| crystal | space group | case | functional | remark | result | experiment |
|---|---|---|---|---|---|---|
| ScGa$_3$O$_6$ | Pna2$_1$, no. 33 | - | PBE0 | without LO-TO splitting | maximum zone-center phonon frequency (no LO-TO splitting) 775 1/cm | - |
| CaCrB$_4$ | Cmmm, no. 65 | - | DFT-r2SCAN | - | bulk modulus K 163 GPa | - |
| Co$_2$ZnGa$_4$Ge | P2, no. 3 | - | r²SCAN+rVV10 | - | density 7.42 g/cm^3; E$_{compound}$ − E$_{competing}$ phases 36 meV/atom; atomization energy per atom 3.62 eV/atom; total density of states (TDOS) at E$_F$ 0.17 per eV per atom | - |
| FeGa$_3$ | P4$_2$/mnm, no. 136 | - | DFT-r2SCAN | - | shear modulus 75 GPa; elastic modulus (E) 186 GPa | - |
| AgBeAlSe3 | P21 | carriers: holes | HSE06 with spin-orbit coupling where it matters, at 300 K | - | hole density-of-states effective mass (HSE06) 1.12 mₑ | - |
| Zr3Ni3Sb4 | I-43d | (110) surface | RPBE | - | E$_{ads}$(C) from RPBE 2.18 eV | - |
| ramsdellite-type TiO$_2$ | - | - | DFT-HSE06 | - | cell volume per atom 11.3 Å³/atom | volume 11.43 Å³/atom (diffraction) |
| Li2MgSiTe4 (132) surface | I-4 | - | r²SCAN+rVV10 | - | surface energy γ 0.48 J m⁻² | - |
| Zr4Pt5Sn4 | P-43m | - | DFT-r2SCAN | - | cell volume per atom 20.8 Å³/atom | - |
| TiVB$_2$C | R$\bar{3}$m, no. 166 | - | DFT-r2SCAN | - | bulk modulus K 274 GPa | - |
| MgNi$_7$Ge$_4$O$_{16}$(10$\bar{1}$4) slab | R$\bar{3}$m, no. 166 | - | DFT-r2SCAN | - | surface energy γ 1.51 J m⁻² | - |
| Y$_2$W$_3$O$_{12}$ | P2$_1$3, no. 198 | Cu interstitial | the study of a defect (r²SCAN, against HSE06's band edges) | - | E$_f$(defect) at E$_F$ = (E$_V$ + E$_C$)/2 for the most favorable chemical potentials 1.27 eV; Cu_i formation energy (E$_F$ at midgap, elemental Cu reference) 0.86 eV | - |
| Ba$_6$Cm$_2$Mo$_3$O$_{18}$ | P$\bar{1}$, no. 2 | - | r²SCAN+U | - | formation enthalpy -2.88 eV/atom | - |
| Fe$_3$NiPt$_2$ | C2/m, no. 12 | - | DFT-r2SCAN | - | cell volume per atom 13.2 Å³/atom | - |
| Hf$_2$RhPdSnAs(01$\bar{1}$5) slab | R3m, no. 160 | - | DFT-r2SCAN | may be polar | surface energy γ 1.88 J m⁻² | - |
| Hf$_3$TiN$_4$(01$\bar{1}$8) slab | R$\bar{3}$m, no. 166 | - | the study of adsorption in BEEF-vdW (on RPBE's structures) | - | σ$_{BEEF}$-vdW(ΔE$_{ads}$(H)) 0.18 eV; σ$_{BEEF}$-vdW(ΔE$_{ads}$(N)) 0.43 eV; spread of the difference between the H* and N* binding energies across the BEEF-vdW ensemble 0.27 eV | - |
| NiTe$_3$(01$\bar{1}$1) slab | P$\bar{3}$m1, no. 164 | no spin | r²SCAN+rVV10 | - | surface energy γ 0.40 J m⁻² | - |
| BaCdAlF7 | P2/c | - | DFT-HSE06 | - | computed band gap E$_g$ 7.22 eV | - |
| pyrite-type CdS$_2$ | Pa$\bar{3}$, no. 205 | - | HSEsol | - | computed minimum direct band gap 2.43 eV; density 4.75 g/cm^3; E$_{compound}$ − E$_{competing}$ phases 49 meV/atom | - |
| Sb$_2$AsI$_9$Br$_6$Cl$_{18}$ | P$\bar{1}$, no. 2 | - | rev-vdW-DF2 | - | magnetic moment per atom 0.00 μB per atom | - |
| LiAgF4 | P21/c | - | r²SCAN+rVV10 | - | density 4.38 g/cm^3; E$_{compound}$ − E$_{competing}$ phases 11 meV/atom; atomization energy per atom 3.27 eV/atom | - |
| MgPtAu$_4$Sc$_2$O$_8$ | C2/m, no. 12 | - | DFT-r2SCAN | - | magnetic moment per atom 0.00 μB per atom | - |
| La$_5$Si$_2$HI | I4/mcm, no. 140 | - | DFT-PBEsol | - | density 6.38 g/cm^3; total density of states (TDOS) at E$_F$ 1.25 per eV per atom | - |
| LiNiSn(1 1 2) slab | Pnma, no. 62 | no spin | DFT-r2SCAN | - | vacuum work function 3.96 eV | - |
| Sc$_2$Ru$_2$In | P4/mbm, no. 127 | - | DFT-r2SCAN | - | cell volume per atom 18.1 Å³/atom | - |
| SnGeO4 | P21/c | - | DFT-r2SCAN | - | formation enthalpy -1.81 eV/atom | - |
| Gd$_2$Cr$_3$O$_{12}$ | C2/c, no. 15 | - | DFT-r2SCAN | the magnetic order is undecided | maximum atomic magnetic moment μ$_{max}$ 6.88 μ_B; μ_0M_s 0.00 T; E(lowest non-FM order) − E(FM) 0.0 meV per magnetic atom | - |
| beta-SO3 | P21/c | - | DD-r²SCANH | - | DD-r²SCANH E$_g$(min. direct) − E$_g$(fundamental) 0.07 eV | - |
| LiNiCuSi | F$\bar{4}$3m, no. 216 | - | DFT-HSE06 | - | computed band gap E$_g$ 0.00 eV | - |
| Ac$_2$Pd$_6$Si(10$\bar{1}$1) slab | R$\bar{3}$m, no. 166 | - | DFT-r2SCAN | - | vacuum work function 3.54 eV | - |
| Ti$_7$Ir$_2$C$_6$ | R$\bar{3}$m, no. 166 | - | DFT-r2SCAN | - | magnetic moment per atom 0.00 μB per atom | - |
| KBa$_7$Hf$_8$N$_{16}$ | P4mm, no. 99 | - | DFT-r2SCAN | - | shear modulus 41 GPa; elastic modulus (E) 109 GPa | - |